Simulation summary

Mg₃ZnS₄ in I-42m, No. 121, using the Mg₃ZnSe₄ cell parameters | DFT-PBEsol | theoretical lowest direct bandgap: 2.317 eV
Cs₂YAgBr₆ in Fm-3m, No. 225 | revPBE0 | theoretical lowest direct bandgap: 5.763 eV
KInS₂ in R-3m, No. 166 | hybrid DFT (HSE06) | theoretical lowest direct bandgap: 3.157 eV
GaAlB2As4 in Amm2 | hybrid DFT (HSE06) | theoretical lowest direct bandgap: 1.316 eV
Rb₂H₂SSe in Pm, No. 6 | DFT-PBEsol | theoretical lowest direct bandgap: 2.749 eV
BiRhI₆ in C2, No. 5, under uniaxial strain of -1.5% in the [100] direction | DFT (LDA) | theoretical lowest direct bandgap: 1.155 eV
CuAgB₂S₂Se₂ in C2, No. 5, (010) in-plane biaxial strain of +1.6%, no out-of-plane cell relaxation | DFT-PBEsol | theoretical lowest direct bandgap: 1.750 eV
PtN2O2 in R-3m, at 3 GPa | DFT (r2SCAN) | theoretical lowest direct bandgap: 2.678 eV
strontium dioxide in Cmcm, No. 63, (001) in-plane biaxial strain of +2%, no out-of-plane cell relaxation | AM05 | theoretical lowest direct bandgap: 2.865 eV
AgSnGaF6 in P312, at 5 GPa | DFT-PBEsol | theoretical lowest direct bandgap: 2.612 eV
Rb₂LiScCl₆ in Fm-3m, No. 225 | DFT (r2SCAN) | theoretical lowest direct bandgap: 4.252 eV
BaCdOPo in P63mc, +2.25% biaxial strain in the (10-10) plane, other dimensions held | DD-RSH-CAM (remark: doubtful: the k-mesh, or the interpolation on it, may be too coarse) | theoretical lowest direct bandgap: 1.365 eV
wolframite-type MgWO4 in P2/c, +1.6% biaxial strain in the (001) plane | r²SCAN+rVV10 | theoretical lowest direct bandgap: 3.844 eV; vs expt.: MgWO4 (P2/c): optical gap 4.17 eV (at an unstated temperature, by ultraviolet–visible spectroscopy, on a sample made by solid-state reaction)
Pb2HgSSe2 in P3m1 | hybrid DFT (HSE06) | theoretical lowest direct bandgap: 1.256 eV
CsMgSb in P4/nmm | evGW0@r²SCAN | theoretical lowest direct bandgap: 1.813 eV
B4N2PAs in R3m, +2.4% uniaxial strain along [11-20], other dimensions held | DFT (r2SCAN) | theoretical lowest direct bandgap: 0.583 eV